DFT results

Sc2InGaO6 (R3) by r2SCAN+D3(BJ) (remark: without LO-TO splitting) => highest zone-center phonon 657 cm-1
cubic perovskite CaMoO3 (Pm-3m), under 12 GPa by PET-OMAD-S (machine-learned potential) (remark: without LO-TO splitting) => highest zone-center phonon 780 cm-1
B2 cesium bromide, under 6 GPa by r2SCAN+D3(BJ) (remark: without LO-TO splitting) => highest zone-center phonon 123 cm-1 [lab value: CsBr (Pm-3m) at ambient pressure: highest zone-centre phonon 76.39 cm⁻¹ (measured phonon dispersion)]
CuAu-ordered Ga0.5Al0.5N, +2% biaxial (001) strain at constant perpendicular cell length by vdW-DF (remark: without LO-TO splitting) => highest zone-center phonon 624 cm-1
Si3Ge7C2 (Cm) by PET-OMAD-S (machine-learned potential) (remark: without LO-TO splitting) => highest zone-center phonon 623 cm-1
MgZn2O3 (I-4m2), +1.2% isotropic strain within the (001) plane by SevenNet-l3i5 (machine-learned potential) (remark: without LO-TO splitting) => highest zone-center phonon 554 cm-1
Tl2Te5 (I4/m) by DFT-LDA (remark: without LO-TO splitting) => highest zone-center phonon 157 cm-1
CsNaTe (P4/nmm) by GGA-PBEsol (remark: without LO-TO splitting) => highest zone-center phonon 171 cm-1
CaSrNF (R3m) by GGA-PBEsol (remark: without LO-TO splitting) => highest zone-center phonon 453 cm-1
Fe4PtNi5 (P2/m) by SevenNet-0 (machine-learned potential) (remark: without LO-TO splitting) => highest zone-center phonon 277 cm-1
Y2Sc5GaN8 (P4/mmm) by PET-OMat-S (machine-learned potential) (remark: without LO-TO splitting) => highest zone-center phonon 624 cm-1
Zn3SSe2 (I-4m2), -3% uniaxial strain along [001], other dimensions held by GGA-PBEsol (remark: without LO-TO splitting) => highest zone-center phonon 303 cm-1
BiAlPAs (P3m1), with the lattice vectors of InAlPAs by GGA-PBE (remark: without LO-TO splitting) => highest zone-center phonon 411 cm-1
lead titanate (Amm2), with the lattice vectors of PbZrO3 by GGA-PBE (remark: without LO-TO splitting) => highest zone-center phonon 625 cm-1 [lab value: unstrained PbTiO3 (tetragonal, P4mm): highest zone-centre phonon 794 cm⁻¹ (single crystal, A1(LO3) mode, Raman)]
wurtzite CdTe (P63mc), +1% biaxial strain in the (0001) plane by GGA-PBEsol (remark: without LO-TO splitting) => highest zone-center phonon 144 cm-1 [lab value: unstrained CdTe (F-43m): highest zone-centre phonon 141 cm⁻¹ (Raman scattering)]
Ge2Si (Imm2), under 2 GPa by GFN1-xTB (tight binding) (remark: without LO-TO splitting) => highest zone-center phonon 340 cm-1
titanium disulfide (P-3m1) by r2SCAN+rVV10 (remark: without LO-TO splitting) => highest zone-center phonon 377 cm-1
AlHO2, sheet by PET-OMAD-S (machine-learned potential) (remark: without LO-TO splitting) => highest zone-center phonon 1383 cm-1
V4CrN5 (I4/m) by SevenNet-l3i5 (machine-learned potential) (remark: without LO-TO splitting) => highest zone-center phonon 687 cm-1
MnMo2CoGe2 (P3m1) by SevenNet-l3i5 (machine-learned potential) (remark: without LO-TO splitting) => highest zone-center phonon 237 cm-1
ordered CdS0.5Se0.5 (P3m1), -0.75% uniaxial strain parallel to [0001] by PET-OMAD-S (machine-learned potential) (remark: without LO-TO splitting) => highest zone-center phonon 263 cm-1
InBr (Cmcm) by GGA-PBEsol (remark: without LO-TO splitting) => highest zone-center phonon 100 cm-1
CaCdCl4 (C2/m) by PET-OMat-S+D3(BJ) (machine-learned potential) (remark: without LO-TO splitting) => highest zone-center phonon 253 cm-1
TiGe (F-43m) by PET-OMat-S (machine-learned potential) (remark: without LO-TO splitting) => highest zone-center phonon 246 cm-1